Rh<sub>2</sub>ZnIn<sub>2</sub> (P4/mbm, tetragonal), (100)-oriented surface, t<sub>film</sub> = 6.5 Å
functional: DFT-r2SCAN
density of states N(E) averaged over approximately E<sub>F</sub> ± 0.2 eV: 0.766 states/eV per atom

InGa<sub>2</sub>AlSe<sub>6</sub> (C2/c, monoclinic)
functional: DFT-HSE06
calculated energy gap: 1.1 eV

ZrSnS<sub>2</sub>Se<sub>2</sub> (C2/m, monoclinic), Bi<sub>Se</sub> (next to 1 Sn and 2 Zr), 1/8 substitution
functional: MACE-MPA-0+D3(BJ) (machine-learned potential)
energy of substitution: 1.0 eV

ZrSn<sub>2</sub>S<sub>4</sub>Se<sub>2</sub> (C2/m, monoclinic)
functional: r²SCAN+rVV10
calculated smallest direct gap: 1.191 eV

La2Au3Al4Si2 (Cmmm), neutral B interstitial, 33-atom cell, from the pure elements
functional: OFR2
remark: doubtful: it includes the strain energy of another functional's geometry
formation energy E<sub>f</sub>: 1.3 eV

Ba<sub>5</sub>Se<sub>4</sub>Te (Immm, orthorhombic)
functional: r²SCAN+D3(BJ)-ATM
directionally averaged hole effective mass (harmonic mean): 0.556 m_e

LaRuGe<sub>3</sub> (I4mm, tetragonal), (100)-oriented surface, t<sub>film</sub> = 8.8 Å
functional: BLYP
density of states N(E) averaged over approximately E<sub>F</sub> ± 0.2 eV: 0.526 states/eV per atom

La2CoIr3 (R-3m)
functional: PBEsol+SOC
remark: doubtful: it includes the strain energy of another functional's geometry
mixing energy relative to LaIr<sub>2</sub> and LaCo<sub>2</sub> in the Fd-3m structure: -33.44 meV per atom

Zr<sub>3</sub>TiSb<sub>2</sub>As<sub>2</sub> (P3m1, trigonal)
functional: DFT-HSE06
density of states N(E) averaged over approximately E<sub>F</sub> ± 0.4 eV: 0.281 states/eV per atom

Nb<sub>2</sub>AlC MAX phase (P6<sub>3</sub>/mmc, hexagonal)
functional: mBEEF
density of states N(E) averaged over approximately E<sub>F</sub> ± 0.4 eV: 0.362 states/eV per atom

Ag4SSe (P4mm), Pb substituting for Ag, 1 in 16
functional: BEEF-vdW
remark: doubtful: the moment doesn't fit the electron count, so bands are partly filled on this k-mesh
total magnetization of the cell: 0.777 μB
maximum local spin moment: 0.138 μB

TiV3C2P2 (P3m1), As substituting for P (next to 3 Ti and 3 V), 1 in 8
functional: DFT-r2SCAN
density of states N(E) averaged over approximately E<sub>F</sub> ± 0.4 eV: 0.379 states/eV per atom

Ru<sub>2</sub>Co (P-3m1, trigonal)
functional: HISS
magnetic moment per atom: 1.1 μ_B/atom

Tl2PbHfS4 (C2/c), neutral Hf interstitial, 32-atom cell, from the pure elements
functional: r²SCAN+rVV10
formation energy E<sub>f</sub>: 2.0 eV

ScPdIn<sub>5</sub> (P4/mmm, tetragonal), Zr<sub>Sc</sub>, 1/4 substitution
functional: DFT-PBEsol
energy of substitution: 0.5 eV

Ir<sub>2</sub>InO<sub>6</sub> (P-31m, trigonal)
functional: DFT-HSE06
density of states N(E) averaged over approximately E<sub>F</sub> ± 0.4 eV: 0.238 states/eV per atom
spin polarization ratio near the Fermi energy: -99.52 %
maximum local spin moment: 0.766 μB

Zn<sub>4</sub>SSe<sub>3</sub> (P-4m2, tetragonal), Al<sub>Zn</sub> (next to 4 Se), 1/16 substitution
functional: DFT (LDA)
remark: doubtful: it includes the strain energy of another functional's geometry
energy of substitution: 1.0 eV

CsLiAg<sub>2</sub>Br<sub>4</sub> (I222, orthorhombic)
functional: BLYP
volume per atom: 35 Å3/atom

orthorhombic LuFeO<sub>3</sub> (Pnma, orthorhombic)
functional: DFT-r2SCAN
volume per atom: 11 Å3/atom
experiment: volume = 10.94 Å³/atom (diffraction)

Ni5Ge (Cmmm), (010) surface, 15.5 Å film
functional: DFT-HSE06
remark: doubtful: it includes the strain energy of another functional's geometry
surface formation energy: 2.2 J m⁻²

arsenic trioxide (As<sub>2</sub>O<sub>3</sub>) (P2<sub>1</sub>, monoclinic), 2D slab, 2 layers thick
functional: HSE06+D3
calculated energy gap: 4.9 eV
experiment: bulk As2O3 (monoclinic, P21/c): band gap = 4.0 eV

ZrTi<sub>3</sub>N<sub>4</sub> (I4/mmm, tetragonal), (100)-oriented surface, t<sub>film</sub> = 4.3 Å
functional: DFT (LDA)
WF: 2.9 eV

Ta<sub>3</sub>WIr<sub>4</sub> (Pmmm, orthorhombic), Cu<sub>Ir</sub> (next to 4 Ir and 8 Ta), 1/16 substitution
functional: r²SCAN+D3(BJ)
density of states N(E) averaged over approximately E<sub>F</sub> ± 0.4 eV: 0.581 states/eV per atom

Ba<sub>2</sub>ZnAsSb (P2<sub>1</sub>/m, monoclinic)
functional: DFT-PBEsol
ΔH<sub>f</sub>: -0.9 eV atom⁻¹

Pb2Sn2SeTe3 (C2/m), (010) surface, 11.1 Å film
functional: HISS
calculated smallest direct gap: 0.448 eV

In<sub>2</sub>GaP<sub>3</sub> (Pmn2<sub>1</sub>, orthorhombic), neutral V<sub>Ga</sub>, vs. pure elements, 24 atoms/cell
functional: DFT-r2SCAN
formation energy E<sub>f</sub>: 4.1 eV

Ru<sub>2</sub>IrO<sub>6</sub>, thin film exposing the (0001) face, ~8 Å thick ({111} of the parent cubic lattice), outermost O replaced by S
functional: DFT-PBEsol
calculated energy gap: 0.0 eV

Ga<sub>2</sub>B<sub>3</sub>P<sub>5</sub> (Cm, monoclinic)
functional: DFT-r2SCAN
ΔH<sub>f</sub>: -0.3 eV atom⁻¹

In7P2As4Sb (R3m), neutral P vacancy (site 1 of 2), 42-atom cell
functional: DFT-r2SCAN
mean radial shift ⟨Δr⟩ of the defect's first neighbours (negative if inward): -0.272 Å
maximum host-atom displacement: 0.725 Å

Ba3Ga2Si4 (C2/m), (001) surface, 8.8 Å film
functional: SOGGA
density of states N(E) averaged over approximately E<sub>F</sub> ± 0.2 eV: 0.305 states/eV per atom

KHBr<sub>2</sub> (I4/mcm, tetragonal), Cl<sub>Br</sub>, 1/16 substitution
functional: WC
energy of substitution: -0.3 eV

Rb2SrCr2O8 (R-3m)
functional: DFT-HSE06
density: 3.839 g/cm^3
mean nearest-neighbor separation: 1.873 Å
unit-cell parameter a: 5.779 Å
c-axis lattice parameter: 22.01 Å
avg. distance from Rb to its 10 NNs: 3.031 Å
experiment: a = 5.745, c = 21.854 Å (298 K, powder X-ray diffraction)